Computed values

compound  space group  functional  mean atomic volume [Å³ per atom]  lab value
GaV₂C  R3̄m, no. 166  r2SCAN  11.9  -
RbAgSnBr4  P21/m  r²SCAN+rVV10  32.1  -
LaTl₂CsCl₆  R3, no. 146  r²SCAN+rVV10  35.7  -
Nb₃SrS₆  P6₃/mcm, no. 193  r2SCAN  22.3  -
AuPd₃Ti  P1̄, no. 2  r2SCAN  15.4  -
PbTl₃Fr₂  C2/c, no. 15  r2SCAN  45.8  -
NaH₃  C2/m, no. 12  r²SCAN+rVV10  13.3  -
BaS  P6₃/mmc, no. 194  r²SCAN+rVV10  32.1  BaS (Fm-3m): volume = 32.58 Å³/atom (diffraction)
CsCmO₂  P6₃/mmc, no. 194  r2SCAN  19.8  -
Yb₂BaSb₂  P3̄m1, no. 164  r²SCAN+rVV10  37.6  -
NpU₂Ba₃O₉  P3̄m1, no. 164  r²SCAN+U  17.7  -
C₄H₅DyN₂O₇S  P2₁/c, no. 14  r²SCAN+rVV10  10.1  volume = 10.40 Å³/atom (293 K, diffraction)
IrMnZr  Imma, no. 74  r2SCAN  16.3  -
Ir₂Sr₃Ge₄  C2/m, no. 12  r2SCAN  23.1  -
MoBaLiN₃  Cmcm, no. 63  r2SCAN  13.9  -
La2GeSi3  Fmmm  r2SCAN  22.3  -
MgHfNi2Bi2  I-42d  r2SCAN  19.9  -
Ga₃Co₂Eu  Cmcm, no. 63  r2SCAN  16.7  volume = 16.84 Å³/atom (diffraction)
CrNiNa₂F₇  Imma, no. 74  r²SCAN+U  12.3  volume = 12.37 Å³/atom (diffraction)
Rb2OsF6  I4/mmm  r2SCAN  17.7  -
Co₁₅Fe₂La₂  R3̄m, no. 166  r2SCAN  13.3  -
PdPtAgIn  F-43m  r2SCAN  16.7  -
Sr2ZnRuO5  Cmc21  r2SCAN  13.1  -
Nb₅S₈  C2/m, no. 12  r²SCAN+rVV10  18.2  -